Computed values

We ran HSE on Fe2LaGe in P63/mmc (remark: doubtful: the cell isn't fully relaxed) and found that its volume is 21.0 Å³/atom.
When CaSbAsO6 in P-31m is calculated with HSE (remark: doubtful: it includes the strain energy of another functional's geometry), the formation energy is -1.87 eV/atom.
We ran PET-OMat-S (machine-learned potential) on PbCdMg3O6 in R3m and found that its shear modulus (Hill average) is 26.71 GPa, its Young's modulus (Hill average) is 72.31 GPa, its elastic constant C11 is 115.7 GPa, its elastic constant C12 is 65.42 GPa, its elastic constant C13 is 58.60 GPa and its elastic constant C33 is 147.0 GPa.
When Ag3GeF7 in R3m (+3% uniaxial strain along [11-20], other dimensions held) is calculated with HSE, the theoretical smallest direct gap is 2.719 eV.
When Rb2BaSn2Se4 in C2/m is calculated with GGA-PBEsol, the mean electron effective mass is 0.29 m_e.
As measured, CdSe (F-43m) has an electron mass of 0.119 m_e (film, doped, 10.5 nm, 4.2 K, cyclotron resonance). We ran r²SCAN on zinc-blende CdSe (uniaxial ε_[111] = +2.25%, ε⊥ = 0) and found that its mean electron effective mass is 0.09 m_e.
When GeBrF3 in Cmc21 (under 3 GPa pressure) is calculated with r2SCAN+D3(BJ) (remark: doubtful), the hole mass (harmonic mean over directions) is 2.265 m_e.
When Al6CuIr in P-6m2 is calculated with r²SCAN, the volume is 15.2 Å³/atom.
When unstrained NbSe2 (P63/mmc) is measured, a = 3.44 Å and the density is 6.3 g/cm³. We ran r2SCAN+D3(BJ) on 2H-NbSe2 ([11-20] axis strained uniaxially by -1%) and found that its lattice constant a is 3.459 Å, its lattice constant c is 12.92 Å, its density is 6.264 g/cm³, its mean distance to the nearest neighbour is 2.593 Å, its shortest distance from Se to its first shell of neighbours is 2.593 Å and its longest distance from Se to its first shell of neighbours is 2.601 Å.
When AuPdHf in I4mm is calculated with HSE, the theoretical band gap is 0.00 eV.
When C8H8BrNSe2 in P21 (at 2 GPa) is calculated with PBEsol+D3, the theoretical smallest direct gap is 1.494 eV.
We ran DFT-LDA on ScSiIO6 in P312 and found that its median energy of the optical transitions is 4.744 eV.
When ScY2BN4 in I-4m2 is calculated with GGA-PBEsol, the theoretical band gap is 0.00 eV.
When ZrAl2CaO6 in R3 is calculated with MACE-MPA-0+D3(BJ) (machine-learned potential), the formation energy is -3.32 eV/atom.
We ran mBEEF on ZrBa2S2Te2 in I4/mmm ([001] axis strained uniaxially by -3%) and found that its volume is 31.7 Å³/atom.
When GaPt2Ca2 in Immm is calculated with GGA-PBEsol, the elastic Debye temperature is 256.6 K.